DFT results

At the vdW-DF3-opt2 level, BaNa2Mg (space group Fm-3m) (remark: without LO-TO splitting) shows a top optical phonon of 135 cm-1.
According to HSE06 hybrid DFT, YScIn2N4 (space group I4/mmm) (at 16 GPa) (remark: without LO-TO splitting) has a top optical phonon of 567 cm-1.
At the HSE06 hybrid DFT level, Cu3AgCl4 (space group I-42m) (-1.6% biaxial strain in the (001) plane) (remark: without LO-TO splitting) shows a top optical phonon of 228 cm-1.
According to PET-OMat-S (machine-learned potential), GeSn2Te2Se (space group C2) (remark: without LO-TO splitting) has a top optical phonon of 152 cm-1.
At the DFT (PBEsol) level, scandium(III) sulfide (space group R-3c) (-0.8% biaxial strain in the (11-20) plane) (remark: without LO-TO splitting) shows a top optical phonon of 347 cm-1.
At the rVV10 level, 3R-gallium selenide (+4.5% shear strain between [11-20] and [1-100]) (remark: without LO-TO splitting) shows a top optical phonon of 287 cm-1. In experiments on unstrained GaSe (γ, R3m), the highest zone-centre phonon is 307.4 cm⁻¹ (single crystal, 298 K, A1 mode, Raman scattering).
According to r2SCAN meta-GGA, CuGeAsTe (space group R3m) (remark: without LO-TO splitting) has a top optical phonon of 246 cm-1.
At the SevenNet-l3i5 (machine-learned potential) level, FeNi2HgN (space group P4/mmm) (remark: without LO-TO splitting) shows a top optical phonon of 479 cm-1.
At the HSE06+D3(BJ) level, Hf2TiTe6 (space group P-3m1) (remark: without LO-TO splitting) shows a top optical phonon of 290 cm-1.
At the DFT (PBEsol) level, α-quartz silica (-2% biaxial strain in the (0001) plane) (remark: without LO-TO splitting) shows a top optical phonon of 1130 cm-1. Experimentally, unstrained SiO2 (P3221) has a highest zone-centre phonon of 1157 cm⁻¹ (1.5 K, infrared reflectivity fit).
According to EAM (force field), NiAu4Cu (space group P4/mmm) (remark: without LO-TO splitting) has a top optical phonon of 193 cm-1.
At the r2SCAN meta-GGA level, PtS (space group P42/mmc) (-1.5% uniaxial strain along [100], other dimensions held) (remark: without LO-TO splitting) shows a top optical phonon of 482 cm-1.